Computed values

Ca2MgO3 in Immm, at 3 GPa / r2SCAN+D4 / lowest zone-center optical phonon frequency (negative if imaginary): 79.70 cm^-1 / direction-averaged optical dielectric constant: 3.442 / polarization-averaged long-wavelength refractive index: 1.855
CaCu5-type SrPt5 / r2SCAN / lowest zone-center optical phonon frequency (negative if imaginary): 63.54 cm^-1
1T-TiS2, +2.4% shear strain between [1-100] and [11-20] / r2SCAN+D3(BJ) / lowest zone-center optical phonon frequency (negative if imaginary): 136.6 cm^-1
MnRh2Ga in Fm-3m, +1.5% uniaxial strain along [001], other dimensions held / PBEsol / lowest zone-center optical phonon frequency (negative if imaginary): 177.2 cm^-1
NbCuNi6 in Cmmm, at 4 GPa / PET-OMat-S (machine-learned potential) / lowest zone-center optical phonon frequency (negative if imaginary): 97.66 cm^-1
CdBePH in P3m1 / PBEsol / lowest zone-center optical phonon frequency (negative if imaginary): 82.72 cm^-1
3R-NbSe2 in R3m, -1.5% uniaxial strain along [11-20], other dimensions held / r2SCAN+D3(BJ) / lowest zone-center optical phonon frequency (negative if imaginary): 135.7 cm^-1
GeC2O4 in C2/c / r2SCAN+rVV10 / lowest zone-center optical phonon frequency (negative if imaginary): 76.25 cm^-1
TaCrSiC3 in P3m1 / HSE06 / lowest zone-center optical phonon frequency (negative if imaginary): 89.79 cm^-1
HfMnAu4 in P4/mmm, at 8 GPa / MACE-MPA-0 (machine-learned potential) / lowest zone-center optical phonon frequency (negative if imaginary): 65.73 cm^-1
Ba2FeO2F2 in I4/mmm, on the lattice of Sr2FeO2F2 / r2SCAN / lowest zone-center optical phonon frequency (negative if imaginary): 104.0 cm^-1
alpha-MoTe2, +1% uniaxial strain along [0001] / r2SCAN+rVV10 / lowest zone-center optical phonon frequency (negative if imaginary): 22.20 cm^-1 / orientation-averaged phonon thermal conductivity at 300 K: 18.70 W/(m·K) / lattice thermal conductivity κ⊥ (normal to c) at 300 K: 27.03 W/(m·K) / κL along the c axis at 300 K: 2.056 W/(m·K) / mean phonon thermal conductivity κph at 300 K, excluding phonon-isotope scattering: 20.00 W/(m·K) [experiment: unstrained MoTe2 (P63/mmc): thermal conductivity = 19 W/(m K) (single crystal, in the basal plane, 300 K, beam-offset TDTR), thermal conductivity = 2.5 W/(m K) (single crystal, along c, 300 K, TDTR)]
Sc2Au2CdCu in I4/mmm / r2SCAN / lowest zone-center optical phonon frequency (negative if imaginary): 35.93 cm^-1
RuNi2Cu in P-6m2, +1% biaxial strain in the (11-20) plane / PBEsol / lowest zone-center optical phonon frequency (negative if imaginary): 92.77 cm^-1
TcAgF6 in R-3 / MACE-MPA-0 (machine-learned potential) / lowest zone-center optical phonon frequency (negative if imaginary): 50.84 cm^-1
HgZn4S5 in I-4m2 / PET-MAD-S 1.6+D3(BJ) (machine-learned potential) / lowest zone-center optical phonon frequency (negative if imaginary): 21.25 cm^-1